Calculated properties

| crystal | symmetry | system | expt. | functional | remark | result |
|---|---|---|---|---|---|---|
| NbWAs2P2 | Cm, monoclinic | -1.5% strain applied along the [001] axis | - | r2SCAN | - | computed band gap 0.00 eV |
| NbTiMoN3 | Amm2, orthorhombic | biaxially strained by -1.6% in the (001) plane | - | PBEsol | - | volume 9.7 Å³/atom |
| Na4ZnTe2Cl2 | I4/mmm, tetragonal | - | - | SevenNet-l3i5 (machine-learned potential) | - | bulk modulus 19 GPa |
| MgCdSe2 | R3m, rhombohedral | biaxially strained by +1% in the (10-10) plane | - | PBE0@PBE | - | computed band gap 2.65 eV |
| PtCu2 | P-3m1, trigonal | in the PtNi2 lattice | - | PBE | - | mean distance to the nearest neighbour 2.537 Å; mean distance from the Cu site to its 12 nearest neighbours 2.614 Å |
| FeCoNi | I4mm, tetragonal | - | - | r2SCAN | - | density of states within about 0.2 eV of the Fermi level 0.734 states/eV per atom; mean Fermi velocity 3.475 10⁵ m/s; spin polarisation near the Fermi level -59.85 %; largest spin moment on one atom 2.898 μB |
| CdSnSeTe | P4/mmm | - | - | PBEsol | - | density of states within about 0.2 eV of the Fermi level 0.239 states/eV per atom; mean Fermi velocity 6.409 10⁵ m/s |
| CuO | P4/nmm | - | CuO (C2/c): density 6.569 g/cm³ (298 K) | rev-vdW-DF2 | - | density 5.588 g/cm³; mean distance to the nearest neighbour 1.946 Å; lattice constant a 3.839 Å; lattice constant c 3.207 Å; mean distance from the Cu site to its 4 nearest neighbours 1.946 Å |
| Ge2Al2Te5 | P-3m1 | at 2 GPa | - | SCAN | - | computed band gap 0.00 eV |
| ScInN2 | R-3m, rhombohedral | - | - | revPBE | - | hole mass (harmonic mean over directions) 0.424 m_e |
| ZnGeO3 ilmenite | - | biaxially strained by +0.5% in the (10-10) plane | - | PBE | - | volume 10.4 Å³/atom |
| KLaCrO3 | Imm2, orthorhombic | in the KYCrO3 lattice | - | PBEsol | - | density of states within about 0.2 eV of the Fermi level 0.431 states/eV per atom; spin polarisation near the Fermi level 69.04 %; largest spin moment on one atom 2.037 μB |
| Ti7CN6 | R-3m, rhombohedral | -2.4% strain applied along the [1-100] axis | - | PET-MAD-S 1.6 (machine-learned potential) | - | energy relative to the unstrained cell 6.427 meV/atom; uniaxial stress, positive in tension -8.907 GPa |
| BaAl2Si2 | Pnma, orthorhombic | biaxially strained by -0.75% in the (001) plane | unstrained BaAl2Si2 (Pnma): volume 23.12 Å³/atom (10 K, diffraction) | PET-OMAD-S (machine-learned potential) | - | volume 22.6 Å³/atom |
| FeSe2 | P63/mmc, hexagonal | - | FeSe2 (orthorhombic, Pnnm): band gap 1.0 eV | HSE06 | - | computed band gap 0.00 eV |
| WReS4 | - | sheet | - | PBEsol | - | density of states within about 0.2 eV of the Fermi level 0.534 states/eV per atom |
| ZrTi3Se8 | Cmmm | - | - | PBE | - | density 4.999 g/cm³; mean distance to the nearest neighbour 2.518 Å; lattice constant a 8.897 Å; lattice constant b 8.914 Å; lattice constant c 7.259 Å; mean distance from the Se site to its 3 nearest neighbours 2.586 Å |
| PtPdNi2 | C2/m, monoclinic | - | - | PBE | - | density of states within about 0.2 eV of the Fermi level 1.436 states/eV per atom; mean Fermi velocity 2.619 10⁵ m/s; spin polarisation near the Fermi level -68.58 %; largest spin moment on one atom 0.808 μB |
| Ag2CuAl | P3m1 | on the lattice of Ag2CuSn | - | PBE | - | mean distance to the nearest neighbour 2.735 Å; mean distance from the Al site to its 12 nearest neighbours 2.923 Å |
| ZnGa2S4 | Fd-3m, cubic | - | - | PET-OMAD-S+D3(BJ) (machine-learned potential) | - | formation energy -0.79 eV/atom |
| LaScAl2O6 | P4/mmm, tetragonal | in the LaYAl2O6 lattice | - | HSE06 | - | computed smallest direct gap 4.071 eV |
| PrY | R-3m, rhombohedral | - | - | PET-OMat-S (machine-learned potential) | not the ground state; without LO-TO splitting | highest zone-center phonon 103 cm-1 |
| CsRbI8 | Pc, monoclinic | biaxially strained by +2% in the (001) plane | - | PET-MAD-S 1.6 (machine-learned potential) | - | energy relative to the unstrained cell 1.556 meV/atom; mean in-plane stress, positive in tension 0.249 GPa |
| ReMoO6 | P4/mnc, tetragonal | - | - | r2SCAN+rVV10 | doubtful: the cells may differ in a second way, such as a distortion that only some of them made, so their differences needn't come from the stated change | volume 13.3 Å³/atom |
| zinc-blende AlAs | F-43m | -2% biaxial strain in the (001) plane | unstrained AlAs (zinc blende, F-43m): highest zone-centre phonon 363 cm⁻¹ (Raman) | PBE+D3 | without LO-TO splitting | highest zone-center phonon 369 cm-1 |
| Al2AsSb | P-4m2, tetragonal | - | - | WC | - | volume 25.9 Å³/atom |
| CoCu2 | Fm-3m, cubic | - | - | TPSS | - | magnetic moment 0.65 μB/atom |
| NbAg | P4/nmm, tetragonal | - | - | PBEsol | - | volume 17.3 Å³/atom |
| MgZn3O4 | P3m1, trigonal | - | - | PBEsol | - | formation energy -1.80 eV/atom |
| Al7P3As2Sb2 | R3m | - | - | WC | - | computed smallest direct gap 0.678 eV |
| Ti2S3Se | P3m1, trigonal | under biaxial strain of +1.5% in the (0001) plane, other dimensions fixed | - | rev-vdW-DF2 | - | mean distance to the nearest neighbour 2.452 Å; shortest distance from Ti to its first shell of neighbours 2.410 Å; longest distance from Ti to its first shell of neighbours 2.575 Å |
| CoPdTe4 | P2/m, monoclinic | - | - | LDA | - | lattice constant a 5.138 Å; lattice constant b 3.836 Å; lattice constant c 6.779 Å; density 8.401 g/cm³; mean distance to the nearest neighbour 2.532 Å; β of the conventional cell 90.94 ° |